Calculated properties

Task: estimate the GFN1-xTB (tight binding) result for Ge₄SiSn (Imm2, orthorhombic) (pressure: 4.5 GPa).
Answer: average volume per atom 23.8 Å^3/atom

Q: What does DFT-PBEsol give for AlOPSeTe₂ (P1, triclinic)?
A: The average volume per atom is 26.2 Å^3/atom.

Q: What does SevenNet-0 (machine-learned potential) give for ordered Hf₀.₅Ti₀.₅Ni₃ (Cmmm, orthorhombic)?
A: The average volume per atom is 12.4 Å^3/atom.

Task: estimate the DFT-r2SCAN result for Bi₂IO₄Tm (P4/mmm, tetragonal).
Answer: average volume per atom 18.3 Å^3/atom
Experiment gives it a volume of 18.01 Å³/atom (diffraction).

Q: What does GFN1-xTB (tight binding) give for diamond (C) (under biaxial strain of -3% in the (110) plane)?
A: The average volume per atom is 5.3 Å^3/atom.
Experiment gives unstrained C (Fd-3m) a volume of 5.67 Å³/atom (293 K, diffraction).

Task: estimate the DFT-HSE06 result for Co₂PdSn₄ (R3̄m, rhombohedral).
Answer: average volume per atom 18.6 Å^3/atom

Q: What does MACE-MPA-0 (machine-learned potential) give for Li₂STe₃Tl₂ (C2, monoclinic)?
A: The average volume per atom is 31.6 Å^3/atom.

Q: What does DFT-r2SCAN give for KGaGeSe3S (P1)?
A: The average volume per atom is 28.9 Å^3/atom.

Task: estimate the DFT-r2SCAN result for CoNiRuW (Pmmm, orthorhombic).
Answer: average volume per atom 12.5 Å^3/atom

Q: What does r2SCAN-L give for GeLiP (P3m1, trigonal)?
A: The average volume per atom is 18.8 Å^3/atom.

Task: estimate the DFT-r2SCAN result for Al₂AsBP₂ (I4̄m2, tetragonal) (uniaxial [100] strain of +2%).
Answer: average volume per atom 18.3 Å^3/atom

Task: estimate the PET-OMat-S (machine-learned potential) result for Au₂Sb₂Sn (R3̄m, rhombohedral).
Answer: average volume per atom 24.6 Å^3/atom

Q: What does HISS+SOC give for MgZn4Se3Te2 (Cm)?
A: The average volume per atom is 25.7 Å^3/atom.

Task: estimate the DFT-HSE06 result for CsF₆GaSn (P1, triclinic) (uniaxial [001] strain of -3.6%).
Answer: average volume per atom 18.8 Å^3/atom

Task: estimate the DFT-PBEsol result for NbPSbW (Imm2, orthorhombic).
Answer: average volume per atom 17.5 Å^3/atom

Task: estimate the rev-vdW-DF2 result for AsAu (P4/nmm, tetragonal).
Answer: average volume per atom 19.6 Å^3/atom

Task: estimate the PET-OMat-S (machine-learned potential) result for Au₄Ta (I4/m, tetragonal).
Answer: average volume per atom 17.7 Å^3/atom

Q: What does PET-MAD-S 1.6 (machine-learned potential) give for NbPt₃Zn₂ (P4/mmm, tetragonal)?
A: The average volume per atom is 15.0 Å^3/atom.

Task: estimate the DFT-PBEsol result for Sc3HfTa2P6 (C2/m).
Answer: average volume per atom 17.0 Å^3/atom

Q: What does DFT-r2SCAN give for Ba2ZnO3 (Immm)?
A: The average volume per atom is 17.6 Å^3/atom.
Experiment gives Ba2ZnO3 (C2/c) a volume of 17.36 Å³/atom (diffraction).

Q: What does DFT-HSE06 give for Cd₂Cs₂OSe₂ (C2/m, monoclinic)?
A: The average volume per atom is 30.1 Å^3/atom.

Task: estimate the mBEEF result for C₂TiV₃ (P3m1, trigonal).
Answer: average volume per atom 11.1 Å^3/atom

Task: estimate the PET-MAD-S 1.6 (machine-learned potential) result for ScInN2 (Pmn21).
Answer: average volume per atom 15.1 Å^3/atom

Task: estimate the DFT-HSE06 result for F₆FeLi (R3̄, rhombohedral).
Answer: average volume per atom 12.3 Å^3/atom

Task: estimate the PET-MAD-S 1.6 (machine-learned potential) result for Ba₂P (I4/mmm, tetragonal).
Answer: average volume per atom 35.3 Å^3/atom

Task: estimate the PET-MAD-S 1.6 (machine-learned potential) result for Cu₃HfS₂Se₂ (Cmm2, orthorhombic).
Answer: average volume per atom 22.0 Å^3/atom

Q: What does TPSS give for OPb (Imm2, orthorhombic) (under biaxial strain of +0.8% in the (001) plane)?
A: The average volume per atom is 19.5 Å^3/atom.
In the lab, unstrained OPb (P4/nmm) shows a volume of 19.63 Å³/atom (78 K, diffraction).

Q: What does DFT (LDA) give for AlMg₆Zn (Amm2, orthorhombic)?
A: The average volume per atom is 19.5 Å^3/atom.

Q: What does DFT-r2SCAN give for MgCdS2 (R3m) (at 3 GPa)?
A: The average volume per atom is 22.9 Å^3/atom.

Q: What does r2SCAN+D3(BJ)-ATM give for Bi₂BrLaO₄ (P4/mmm, tetragonal)?
A: The average volume per atom is 18.3 Å^3/atom.

Task: estimate the N12 result for Al₂As₃B (P3m1, trigonal) (uniaxial [0001] strain of +1%).
Answer: average volume per atom 19.4 Å^3/atom

Task: estimate the TPSS result for IrRbS₂ (R3̄m, rhombohedral).
Answer: average volume per atom 25.4 Å^3/atom